Be₂TaScSi₂ (space group P-3m1), at 4 GPa | MACE-MPA-0 (machine-learned potential) | volume per atom 12.9 Å^3/atom
Zn₂HfSnO₆ (space group R3), +2% biaxial strain in the (0001) plane | DFT (PBEsol) | volume per atom 11.7 Å^3/atom
Cd3TeS2 (space group Cmc21), +3.6% uniaxial strain along [100] | Stillinger-Weber (force field) | volume per atom 28.1 Å^3/atom
InGaAl2O6 (space group Cm), +3% biaxial strain in the (100) plane | DFT (PBEsol) | volume per atom 11.2 Å^3/atom
beta-copper tetraiodomercurate (space group I-42m), -1.2% biaxial strain in the (100) plane | DFT-LDA | volume per atom 29.0 Å^3/atom [expt.: unstrained Cu2HgI4 (I-42m): volume = 32.45 Å³/atom (diffraction)]
Ru₂PtNi (space group P2/m), at 3 GPa | DFT (PBE) | volume per atom 13.5 Å^3/atom
Hf₂RuNi (space group P4/mmm) | DFT (PBE) | volume per atom 16.6 Å^3/atom
AlB₅N₆ (space group P-62m), +1.5% uniaxial strain along [1-100] | DFT-LDA | volume per atom 9.4 Å^3/atom
geikielite (magnesium titanium trioxide), at 6 GPa | rigid-ion Morse (force field) | volume per atom 10.2 Å^3/atom [expt.: MgTiO3 (R-3) at ambient pressure: volume = 10.25 Å³/atom (diffraction)]
Zn₄C₃ (space group R-3m) | DFT (PBE) | volume per atom 12.6 Å^3/atom
Fe₄Ni (space group Fmmm), +2% biaxial strain in the (001) plane | DFT (PBEsol) | volume per atom 11.1 Å^3/atom
ZrNb₂N₃ (space group Immm), -2% biaxial strain in the (001) plane | PET-MAD-S 1.6 (machine-learned potential) | volume per atom 11.1 Å^3/atom
AlBAs₂ (space group C2/m) | rev-vdW-DF2 | volume per atom 18.4 Å^3/atom
Ta₃VSe₁₀ (space group Cm), +1% biaxial strain in the (001) plane | MACE-MPA-0 (machine-learned potential) (remark: doubtful: it relaxed to a cell whose proportions differ from the given one's by over 8%) | volume per atom 30.8 Å^3/atom
Cd2STe (space group P4/mmm) | PBEsol+U | volume per atom 23.6 Å^3/atom
Rb₂WBr₆ (space group Fm-3m) | DFT (PBEsol) | volume per atom 31.3 Å^3/atom [expt.: volume = 32.06 Å³/atom (diffraction)]